Computed values

DFT-HSE06 gives Ca3SeC3 (P-6m2) a formation energy from the elements of -0.66 eV per atom.
HISS predicts that ordered Al0.4In0.2Ga0.4As (Cm) has a calculated bandgap of 2.03 eV.
In the lab, MgCrO4 (Cmcm) shows a volume of 11.78 Å³/atom (diffraction). DFT-r2SCAN predicts that MgCrO4 (P21/c) has a V/N of 24.0 Å3/atom.
QSGW predicts that BeCdO2 (I-42d) (at 12 GPa) has a calculated minimum direct band gap of 4.336 eV.
DFT-r2SCAN gives La3CuSnSe7 (P63) (-3% axial strain in the [11-20] direction) (remark: without LO-TO splitting) an ω_max(Γ) of 252 cm-1.
r2SCAN+SOC gives Ag3Si (Cmmm) (remark: doubtful) an average Fermi velocity of 9.507 10⁵ m/s.
DFT-HSE06 gives alpha-ThSi2-type LaGe2 (I41/amd) (+1% uniaxial strain along [001]) (remark: doubtful) a N(E) within ~0.2 eV of EF of 0.281 states/eV per atom.
DFT-r2SCAN gives ordered Ca2Mg0.5Cd0.5Pd2 (C2/m) a N(E) within ~0.4 eV of EF of 0.411 states/eV per atom, a frequency of the highest optical mode at Γ in the computed cell of 284.2 cm-1 and an alloy formation enthalpy from the Immm parent compounds Ca2MgPd2 and Ca2CdPd2 of 0.252 meV per atom.
MACE-MPA-0 (machine-learned potential) predicts that ordered RuGe0.5Si0.5 (Fm-3m) has a formation energy from the elements of -0.42 eV per atom.
DFT-r2SCAN gives ordered Zr0.5Ti0.5AuAl (C2/m) (remark: doubtful: the cell and its end members may not have kept one structure) an alloy formation enthalpy from the P63/mmc parent compounds TiAuAl and ZrAuAl of -0.769 meV per atom.
DFT-r2SCAN gives LiSr2BiO (P4/mmm) (remark: doubtful: the gap is so narrow that the bands may be inverted) a hole conductivity effective mass (directional harmonic mean) of 0.116 m₀.
HISS predicts that Ni3In (P63/mmc) (-0.8% axial strain in the [1-100] direction) (remark: doubtful: the cell isn't fully relaxed) has a N(E) within ~0.2 eV of EF of 0.249 states/eV per atom, an electron spin polarization in an energy window around EF of -5.88 %, a maximum local spin moment of 0.997 μ_B, a strain energy of -2.699 meV per atom and a uniaxial tensile stress (negative in compression) of 3.134 GPa.
rVV10 predicts that NbCdI4 (C2/m) has a lowest optical phonon frequency at Γ (imaginary shown as negative) of 42.14 cm-1.
HSE03 predicts that CdSn (Pm-3m) has a N(E) within ~0.2 eV of EF of 0.437 states/eV per atom.
MN12-SX gives Hg3GeS4 (P1) a calculated bandgap of 2.17 eV.
rVV10 gives Ti3S3Se2Te (R3) (+3.6% axial strain in the [0001] direction) (remark: without LO-TO splitting) an ω_max(Γ) of 341 cm-1.
SevenNet-0 (machine-learned potential) gives zinc-blende CdSe (F-43m) (+3% biaxial strain in the (111) plane, other dimensions held) a strain energy of 15.78 meV per atom and a mean in-plane stress (negative in compression) of 2.619 GPa.
DFT-r2SCAN predicts that BaAg2O2 (I41/amd) (remark: without LO-TO splitting) has an ω_max(Γ) of 519 cm-1.
DFT (LDA) predicts that greenockite (cadmium monosulfide) (-0.75% axial strain in the [1-100] direction) has a strain energy of 0.209 meV per atom and a uniaxial tensile stress (negative in compression) of -0.368 GPa.
DFT-PBEsol predicts that CdZn2S2Se (C222) has a lowest optical phonon frequency at Γ (imaginary shown as negative) of 27.65 cm-1.
DFT-HSE06 predicts that ordered GaP0.4As0.4Sb0.2 (R3m) has a calculated bandgap of 0.50 eV.
DFT-HSE06 gives HfAg2 (P4/nmm) (under 5 GPa) a N(E) within ~0.2 eV of EF of 0.215 states/eV per atom.
BEEF-vdW predicts that La3Ge (I4/mmm) (lattice parameters set to La3Sn values) has a N(E) within ~0.2 eV of EF of 1.422 states/eV per atom and an average Fermi velocity of 3.297 10⁵ m/s.
DFT-PBEsol predicts that TaVC (Cm) has a N(E) within ~0.2 eV of EF of 0.482 states/eV per atom, a shear modulus (VRH average) of 136.5 GPa, an isotropic Young's modulus in the Voigt–Reuss–Hill (VRH) scheme of 350.2 GPa, a νH of 0.283, a speed of sound (longitudinal, polycrystalline) of 6.378 km s⁻¹ and an isotropic aggregate VS of 3.509 km s⁻¹.